Simulation summary

GGA-PBEsol gives AsCr$_2$ (P4/nmm, tetragonal) (remark: doubtful) an atomic volume of 13 A^3/atom. Experiment gives it a volume of 13.64 Å³/atom (diffraction). r²SCAN predicts that a (10$\bar{1}$1) slab of In$_2$NTi$_2$ (R$\bar{3}$m, rhombohedral) (10.8 Å thick layer) has a N(E) within ~0.2 eV of E$_F$ of 0.631 states/eV per atom. r²SCAN+rVV10 predicts that a gadolinium atom occupying a molybdenum lattice site in MoO$_3$-II (P2$_1$/m, monoclinic) (1 in every 8 substituted) has a total spin magnetic moment of the cell of 4 μ_B and a highest spin magnetic moment among all atomic sites of 6.914 μ_B. PET-OMat-S+D3(BJ) (machine-learned potential) gives a zinc atom occupying a niobium lattice site in KNbO$_3$ (Pm, monoclinic) (1 in every 8 substituted) a substitutional energy of 9.6 eV. MS-B86bl predicts that NbPdSi (Pnma, orthorhombic) has a N(E) within ~0.4 eV of E$_F$ of 0.545 states/eV per atom. HSE gives a (100)-oriented film of BiLa$_2$Rh$_2$ (thickness t ≈ 8 Å (ordered-cell indices)) a N(E) within ~0.2 eV of E$_F$ of 0.252 states/eV per atom. GGA-PBEsol gives a (11$\bar{2}$0) slab of AuMg$_4$Pd$_3$ (R$\bar{3}$m, rhombohedral) (4.5 Å thick layer) (remark: doubtful) a N(E) within ~0.2 eV of E$_F$ of 0.398 states/eV per atom. GGA-PBEsol predicts that BaCoGe (P4/nmm, tetragonal) has a N(E) within ~0.2 eV of E$_F$ of 0.762 states/eV per atom, a spin polarisation near the Fermi level of -12.07 %, an isotropic shear modulus μ (Hill approximation) of 15.17 GPa, an isotropic Young's modulus in the Voigt–Reuss–Hill (VRH) scheme of 37.95 GPa, an elastic stiffness c11 of 83.24 GPa and an elastic stiffness c12 of 15.28 GPa. r²SCAN+rVV10 gives a neutral vacancy on the phosphorus sublattice in GeLaPPd (P4/nmm, tetragonal) (32-atom host supercell) a N(E) within ~0.4 eV of E$_F$ of 0.478 states/eV per atom. MACE-MPA-0 (machine-learned potential) predicts that an antimony atom occupying a selenium lattice site in Cd$_2$ORb$_2$Se$_2$ (C2/m, monoclinic) (1 in every 8 substituted) has a substitutional energy of 1.8 eV. HSE gives a silicon atom occupying a carbon lattice site (site 5 of 5) in ordered Ta$_{0.2}$Nb$_{1.8}$C (P3m1, trigonal) (x_Si = 20%) a N(E) within ~0.4 eV of E$_F$ of 0.357 states/eV per atom. SOGGA predicts that a (11$\bar{2}$0)-oriented film of GeHgS (around 9 Å in thickness) has an ionisation energy of 4.8 eV. GGA-PBEsol predicts that a (001) slab of CrNiP (Pnma, orthorhombic) (10.0 Å thick layer) (remark: not the ground state; doubtful) has a surface formation energy of 2.1 J/m². HSE12s predicts that the (100) surface of α-VIr (Cmmm) (8.6 Å film) has a work function Φ of 4.7 eV. r²SCAN predicts that a neutral vacancy on the oxygen sublattice (site 2 of 4) in Ir$_2$O$_8$TiW (Cmm2, orthorhombic) (pure-element reservoirs, 24-atom supercell) has a defect formation energy of 3.8 eV. HSE predicts that the (100) surface of TiRuAgAl (I-4m2) (7.5 Å film) has a calculated band-gap energy of 0.0 eV.